Computed values

[r²SCAN+rVV10] RuCo4Al5 in P4/mmm: atomic volume = 11.6 Å3/atom
[PET-OMat-S (machine-learned potential)] BaCo6As2 in P4/mmm: atomic volume = 15.9 Å3/atom
[SevenNet-0 (machine-learned potential)] Ba2CaNbS6 in C2/m: atomic volume = 26.4 Å3/atom
[PET-OMat-S (machine-learned potential)] Cr2TaNb2N5 in P1: atomic volume = 10.1 Å3/atom
[DFT-HSE06] rutile SnO2 in P42/mnm: atomic volume = 12.1 Å3/atom; vs measured: volume = 11.92 Å³/atom (diffraction)
[DFT-PBEsol] monoclinic double perovskite Sr2YNbO6, at p = 8 GPa: atomic volume = 13.2 Å3/atom; vs measured: Sr2YNbO6 (P21/c) at ambient pressure: volume = 14.05 Å³/atom (293 K, diffraction)
[r²SCAN+D3(BJ)] W3TaS2Se4Te2 in P3m1, P3m1 order with 4% unlike pairs: atomic volume = 21.3 Å3/atom
[PET-OMat-S (machine-learned potential)] Mn4Pd4Pt5 in I4/m: atomic volume = 15.1 Å3/atom
[r²SCAN-L] WRu2Ga in P4/mmm: atomic volume = 14.3 Å3/atom
[DFT-PBEsol] AgBi2Sb in Pmmm: atomic volume = 28.1 Å3/atom
[DFT-HSE06] HfPd5 in Cmmm: atomic volume = 15.6 Å3/atom
[r²SCAN+rVV10] LiAg4 in Immm: atomic volume = 16.5 Å3/atom
[mBEEF] SrPb2Sb2 in R-3m: atomic volume = 35.4 Å3/atom
[HSE06+D3] C7H5P in Pc: atomic volume = 12.4 Å3/atom
[DFT-r2SCAN] CeAg3Sb2 in P-3m1: atomic volume = 23.5 Å3/atom
[rVV10] C16H11ClO in P1: atomic volume = 9.9 Å3/atom; vs measured: volume = 10.22 Å³/atom (100 K, diffraction)
[DFT-PBEsol] Pt3AgCu4In4 in P3m1: atomic volume = 15.8 Å3/atom
[DFT-HSE06] Pt3SnSb2 in Cmcm: atomic volume = 20.4 Å3/atom
[LAK] B1 CeN, under biaxial strain of -1% in the (111) plane: atomic volume = 16.4 Å3/atom; vs measured: unstrained CeN (Fm-3m): volume = 15.73 Å³/atom (diffraction)
[DFT-PBEsol] BeHg3S4 in P-43m, at p = 2 GPa: atomic volume = 21.5 Å3/atom
[DFT-PBEsol] TiPdPb in F-43m: atomic volume = 20.1 Å3/atom
[MACE-MPA-0 (machine-learned potential)] GdCuSi in P63/mmc: atomic volume = 19.2 Å3/atom
[DFT-HSE06] CdGa2AsPO7 in R3: atomic volume = 14.7 Å3/atom
[PET-MAD-S 1.6 (machine-learned potential)] WAlSe4 in Cmmm: atomic volume = 22.3 Å3/atom
[SCAN] NbIr in P4/mmm, -2% uniaxial strain along [001]: atomic volume = 15.4 Å3/atom; vs measured: unstrained NbIr (P4/mmm): volume = 15.67 Å³/atom (diffraction)
[rVV10] C34H42N6NiS4 in P-1 (remark: doubtful: the cell isn't fully relaxed): atomic volume = 10.0 Å3/atom; vs measured: volume = 10.96 Å³/atom (296 K, diffraction)
[DFT-PBEsol] InAl5P6 in C222: atomic volume = 21.2 Å3/atom
[r²SCAN+D3(BJ)] Zr5SSe5Te4 in P3m1: atomic volume = 27.2 Å3/atom
[DFT-PBEsol] TiFe5B2 in Immm: atomic volume = 10.3 Å3/atom
[DFT-PBEsol] CrB-type MnB, under biaxial strain of +1.6% in the (010) plane: atomic volume = 8.2 Å3/atom; vs measured: unstrained MnB (Pnma): volume = 8.59 Å³/atom (300 K, diffraction)
[DFT-HSE06] Ba2MnSO6 in P4/mmm (remark: not the ground state): atomic volume = 12.4 Å3/atom
[DFT-HSE06] Rb2KNbO4 in I-42m: atomic volume = 23.7 Å3/atom